Computed values

| Crystal | Symmetry | observed | Theory | Remark | E<sub>form</sub> [eV/atom] |
|---|---|---|---|---|---|
| CaSi2 | I41/amd | CaSi2 (6-layer polytype, R-3m): formation enthalpy = -113.4 kJ/mol (powder, 298 K, Knudsen effusion mass spectrometry and microbalance) | PET-OMAD-S (machine-learned potential) | - | -0.4 |
| HfTiSi | No. 160 | - | PET-OMat-S (machine-learned potential) | - | -0.2 |
| Y3ScSb4 | Pm-3m | - | PET-OMAD-S (machine-learned potential) | - | -1.1 |
| Au2Bi | Fd-3m | - | DFT (PBE) | doubtful: it includes the strain energy of another functional's geometry | -0.1 |
| Ti<sub>2</sub>Mo<sub>3</sub> | No. 166 | - | DFT (PBEsol) | - | -0.2 |
| Nb4CN2 | I4/mmm | - | DFT-LDA | - | -1.3 |
| WNi | Pm-3m | - | PET-OMat-S (machine-learned potential) | - | 0.3 |
| WC-type TaN | - | TaN (hexagonal): formation enthalpy = -251 kJ/mol (298 K) | DFT (PBEsol) | - | -1.4 |